First-principles data

MoTa₃C₂ (No. 156)
functional: DFT (PBEsol)
remark: without LO-TO splitting
highest-frequency Γ mode without LO–TO splitting: 673 1/cm

In2PSb (R-3m)
functional: PET-OMat-S (machine-learned potential)
remark: without LO-TO splitting
highest-frequency Γ mode without LO–TO splitting: 172 1/cm

CaMo2As2 (I4/mmm)
functional: DFT (PBEsol)
remark: without LO-TO splitting
highest-frequency Γ mode without LO–TO splitting: 276 1/cm

ZnMgSe₂ (No. 156)
functional: DFT (PBEsol)
remark: without LO-TO splitting
highest-frequency Γ mode without LO–TO splitting: 292 1/cm

Cu₃Pt (No. 221), biaxially strained by +1.5% in the (111) plane, cell otherwise fixed
functional: MEAM (force field)
remark: without LO-TO splitting
highest-frequency Γ mode without LO–TO splitting: 186 1/cm

Mg₂BaP₂ (No. 164)
functional: DFT (PBEsol)
remark: without LO-TO splitting
highest-frequency Γ mode without LO–TO splitting: 302 1/cm

TaTl₃S₄ (No. 217)
functional: DFT (PBEsol)
remark: without LO-TO splitting
highest-frequency Γ mode without LO–TO splitting: 422 1/cm

delafossite GaCuO₂ (No. 166), +1.2% [0001] uniaxial strain
functional: DFT (PBEsol)
remark: without LO-TO splitting
highest-frequency Γ mode without LO–TO splitting: 687 1/cm
measured: unstrained GaCuO2 (rhombohedral delafossite, R-3m): highest zone-centre phonon = 729 cm⁻¹ (Raman spectroscopy)

CdMgTe₂ (No. 115)
functional: DFT (PBEsol)
remark: without LO-TO splitting
highest-frequency Γ mode without LO–TO splitting: 255 1/cm

WC-type NbN
functional: optB88-vdW
remark: without LO-TO splitting
highest-frequency Γ mode without LO–TO splitting: 508 1/cm

AlGa₂P₃ (No. 156)
functional: DFT (PBEsol)
remark: without LO-TO splitting
highest-frequency Γ mode without LO–TO splitting: 440 1/cm

RuCoSi2 (P4/mmm)
functional: DFT (PBEsol)
remark: without LO-TO splitting
highest-frequency Γ mode without LO–TO splitting: 468 1/cm

Zn₂CdS₃ (No. 119)
functional: DFT (PBEsol)
remark: without LO-TO splitting
highest-frequency Γ mode without LO–TO splitting: 317 1/cm

TiSiC₂ (No. 156)
functional: DFT-LDA
remark: without LO-TO splitting
highest-frequency Γ mode without LO–TO splitting: 731 1/cm

β′-CdAg, external pressure of 1.5 GPa
functional: DFT (PBEsol)
remark: without LO-TO splitting
highest-frequency Γ mode without LO–TO splitting: 144 1/cm

InScN₂ (No. 160)
functional: PET-OMat-S+D3(BJ) (machine-learned potential)
remark: without LO-TO splitting
highest-frequency Γ mode without LO–TO splitting: 582 1/cm

α-AlH₃, external pressure of 6 GPa
functional: DFT (PBEsol)
remark: without LO-TO splitting
highest-frequency Γ mode without LO–TO splitting: 1973 1/cm

LiIO3 (P63)
functional: DFT (PBEsol)
remark: without LO-TO splitting
highest-frequency Γ mode without LO–TO splitting: 782 1/cm
measured: highest zone-centre phonon = 848 cm⁻¹ (single crystal, E1 polar mode, Raman)

hexagonal La₂O₂S, external pressure of 4 GPa
functional: DFT (PBEsol)
remark: without LO-TO splitting
highest-frequency Γ mode without LO–TO splitting: 414 1/cm

Ru₂LaSi₂ (No. 139)
functional: DFT (PBEsol)
remark: without LO-TO splitting
highest-frequency Γ mode without LO–TO splitting: 399 1/cm

YSe (No. 225), same cell size and shape as YS
functional: SevenNet-0 (machine-learned potential)
remark: without LO-TO splitting
highest-frequency Γ mode without LO–TO splitting: 222 1/cm

LiKTe (No. 129), external pressure of 1 GPa
functional: DFT (PBEsol)
remark: without LO-TO splitting
highest-frequency Γ mode without LO–TO splitting: 352 1/cm

AgRu (No. 166)
functional: r2SCAN meta-GGA
remark: without LO-TO splitting
highest-frequency Γ mode without LO–TO splitting: 217 1/cm

wurtzite GaP
functional: PET-OMAD-S (machine-learned potential)
remark: without LO-TO splitting
highest-frequency Γ mode without LO–TO splitting: 355 1/cm
measured: GaP (F-43m): highest zone-centre phonon = 364.8 cm⁻¹ (far-infrared ellipsometry)

LuHgSn (F-43m)
functional: DFT-LDA
remark: without LO-TO splitting
highest-frequency Γ mode without LO–TO splitting: 128 1/cm

AlRhNi (No. 156)
functional: r2SCAN meta-GGA
remark: without LO-TO splitting
highest-frequency Γ mode without LO–TO splitting: 392 1/cm

hexagonal TiB₂, +2.4% [11̄00] uniaxial strain
functional: PET-MAD-S 1.6 (machine-learned potential)
remark: without LO-TO splitting
highest-frequency Γ mode without LO–TO splitting: 802 1/cm

Al₂AgTi (No. 119)
functional: r2SCAN meta-GGA
remark: without LO-TO splitting
highest-frequency Γ mode without LO–TO splitting: 327 1/cm

NbMoCSi (P3m1)
functional: MACE-MPA-0 (machine-learned potential)
remark: without LO-TO splitting
highest-frequency Γ mode without LO–TO splitting: 445 1/cm

WZrC₂ (No. 187)
functional: PET-OMat-S (machine-learned potential)
remark: without LO-TO splitting
highest-frequency Γ mode without LO–TO splitting: 728 1/cm

AuPdSiSb (No. 156)
functional: r2SCAN meta-GGA
remark: without LO-TO splitting
highest-frequency Γ mode without LO–TO splitting: 201 1/cm

Cd₂STe (No. 115)
functional: DFT (PBEsol)
remark: without LO-TO splitting
highest-frequency Γ mode without LO–TO splitting: 235 1/cm